Relaxed structures from a DFT study of AlAs (F-43m) with Te on 6.25% of the As sites (1.4×10²¹ cm⁻³); periodic array of neutral dopants, at the undoped r2SCAN lattice

They can include metastable forms, forms that only their symmetry keeps from distorting, and reference structures, such as a clean host or a free molecule. Many lattices were held, and may come from another functional.

A doped cell (Al16As15Te), relaxed in r2SCAN on the undoped crystal's lattice:
{"group": "I-43m", "cell": {"a": 11.357}, "sites": [["Al", "8c", 0.1368, 0.1368, 0.8632], ["Al", "24g", 0.1242, 0.1242, 0.3757], ["As", "6b", 0, 0, 0.5], ["As", "24g", 0.0016, 0.2519, 0.2519], ["Te", "2a", 0, 0, 0]]}
